Within SCAN, Mn3Se4 (P63/m) (spins ferromagnetic) (remark: doubtful: it includes the strain energy of another functional's geometry) is found to have an enthalpy of formation of -0.68 eV atom⁻¹.
Within vdW-DF-cx, monoclinic C2H4Sb4 (P21/c) is found to have an enthalpy of formation of 0.72 eV atom⁻¹.
Within GGA-PBEsol, monoclinic ordered Sr0.5Ca0.5Si0.75Ge0.25N (Pm) is found to have an enthalpy of formation of -0.80 eV atom⁻¹.
monoclinic Y4Sb3Bi (P2/c) was studied in rMS-RPBEl (remark: doubtful: it includes the strain energy of another functional's geometry), where its enthalpy of formation equals -1.15 eV atom⁻¹.
Within MACE-MPA-0+D3(BJ) (machine-learned potential), NaSbO3 (Cmcm) is found to have an enthalpy of formation of -1.82 eV atom⁻¹.
Within rVV10, monoclinic C6H9N3Te2 (P21) is found to have an enthalpy of formation of 0.02 eV atom⁻¹.
cubic TaTcIrAl (P-43m) was studied in HSE (remark: doubtful: it includes the strain energy of another functional's geometry), where its enthalpy of formation equals -0.94 eV atom⁻¹.
RbGeBi (P63mc) was studied in SevenNet-0 (machine-learned potential), where its enthalpy of formation equals -0.18 eV atom⁻¹.
orthorhombic ordered Hf0.5Ti0.5Te2 (Imma) was studied in rVV10, where its enthalpy of formation equals -0.67 eV atom⁻¹.
MnSnPAs (I212121) was studied in HSE (remark: not the ground state; doubtful: it includes the strain energy of another functional's geometry), where its enthalpy of formation equals -0.03 eV atom⁻¹.
Within r²SCAN+SOC, tetragonal Au4Cu4Ge (I4/mmm) is found to have an enthalpy of formation of 0.05 eV atom⁻¹.
Within RPA@PBEsol, monoclinic Ni5Si (C2/m) (remark: doubtful: it includes the strain energy of another functional's geometry) is found to have an enthalpy of formation of -0.24 eV atom⁻¹.
Within GGA-PBEsol, Ir2Ni12CuAg (Cmmm) is found to have an enthalpy of formation of 0.09 eV atom⁻¹.
tetragonal ZnLa5S8 (I-4) was studied in GGA-PBEsol, where its enthalpy of formation equals -1.97 eV atom⁻¹.
Within GGA-PBEsol, rhombohedral ScAuS2 (R-3m) is found to have an enthalpy of formation of -0.97 eV atom⁻¹.
Within GGA-PBEsol, hexagonal VPt3 (P63/mmc) (FM) is found to have an enthalpy of formation of -0.46 eV atom⁻¹. Experimentally, VPt3 (I4/mmm) has a formation enthalpy of -110 kJ/mol (direct synthesis calorimetry at 1473 K).
Within r²SCAN+SOC, Ta5Nb3N8 (Amm2) is found to have an enthalpy of formation of -1.27 eV atom⁻¹.
Within r²SCAN, tetragonal La6Cu2ZnAg3 (I4mm) is found to have an enthalpy of formation of -0.22 eV atom⁻¹.
orthorhombic Ni5ZnAl2 (Cmmm) was studied in AM05 (remark: doubtful: it includes the strain energy of another functional's geometry), where its enthalpy of formation equals -0.50 eV atom⁻¹.
BaSr3Sc2O6 (C2) was studied in r²SCAN (remark: doubtful: it includes the strain energy of another functional's geometry), where its enthalpy of formation equals -2.91 eV atom⁻¹.
Within RPA@r²SCAN, monoclinic Na2GeN2 (C2/m) (remark: doubtful: it includes the strain energy of another functional's geometry) is found to have an enthalpy of formation of 0.05 eV atom⁻¹.
Within r²SCAN, LaMnO3 (C2/m) (remark: not the ground state) is found to have an enthalpy of formation of -2.98 eV atom⁻¹. When LaMnO3 (Pnma) is measured, the formation enthalpy is -1425 kJ/mol (298.15 K, experimental standard enthalpy).
Within vdW-DF3-opt2, orthorhombic ordered ZnP0.5Sb1.5 (Cmc21) (remark: doubtful: it includes the strain energy of another functional's geometry) is found to have an enthalpy of formation of 0.10 eV atom⁻¹.
cubic ordered CoSi1.5Ge0.5 (Pn-3m) was studied in MACE-MPA-0 (machine-learned potential), where its enthalpy of formation equals -0.38 eV atom⁻¹.
orthorhombic Ta6MoW4Ni (Imm2) was studied in MACE-MPA-0 (machine-learned potential), where its enthalpy of formation equals -0.10 eV atom⁻¹.
Within r²SCAN, monoclinic Pt2PdNiSi4 (Pm) is found to have an enthalpy of formation of -0.59 eV atom⁻¹.
monoclinic Sr2HfIrO6 (C2/m) was studied in r²SCAN+D3(BJ), where its enthalpy of formation equals -2.79 eV atom⁻¹.
trigonal NbMo2Se4Te2 (P3m1) was studied in DFT-LDA (remark: doubtful: it includes the strain energy of another functional's geometry), where its enthalpy of formation equals -0.59 eV atom⁻¹.
hexagonal NbNi3 (P63/mmc) was studied in r²SCAN, where its enthalpy of formation equals -0.27 eV atom⁻¹. In experiments on NbNi3 (Pmmn), the formation enthalpy is -127.2 kJ/mol (powder, calorimetry).
tetragonal ordered Ta0.5Nb0.5CoSi2 (P-4m2) was studied in RPA@r²SCAN, where its enthalpy of formation equals -0.19 eV atom⁻¹.
Within PET-MAD-S 1.6 (machine-learned potential), rhombohedral Sn3Mg2SeTe4 (R3m) is found to have an enthalpy of formation of -0.58 eV atom⁻¹.
Within r²SCAN+rVV10, tetragonal Fe3CoNi12 (P4/mmm) is found to have an enthalpy of formation of -0.09 eV atom⁻¹.